Computed values

When Cu2O (#224) is calculated with PET-OMAD-S+D3(BJ) (machine-learned potential), the volume per atom is 12.2 A^3/atom. As measured, Cu2O (Pn-3m) has a volume of 12.96 Å³/atom (diffraction).
When Pd3Zr (#139) is calculated with PET-OMAD-S (machine-learned potential) (remark: without LO-TO splitting), the maximum zone-center phonon frequency (no LO-TO splitting) is 182 cm⁻¹.
When Al3PAsSb (Cm) (at 1 GPa) is calculated with PBEsol, the theoretical band-gap energy is 0.73 eV.
We ran AM05 on Nb2LiKO6 (#146) (remark: doubtful: the cell and its end members may not have kept one structure) and found that its formation energy referenced to the R3c phases of LiNbO3 and KNbO3 is 44.51 meV atom⁻¹.
We ran r2SCAN on TlRb2CsCl4 (#10) and found that its average nearest-neighbor distance at the 6-coordinate Rb site is 3.311 Å.
When MgB2SeS3 (Cm) (+1.5% biaxial strain in the (100) plane) is calculated with PET-OMat-S+D3(BJ) (machine-learned potential), the lowest zone-center optical phonon frequency (negative if imaginary) is 93.11 cm⁻¹.
When SnHfGe2O8 (#47) is calculated with evGW0@r2SCAN, the theoretical band-gap energy is 3.64 eV.
When AlNb2TaB8 (#191) is calculated with PET-OMAD-S (machine-learned potential), the compression modulus is 232 GPa.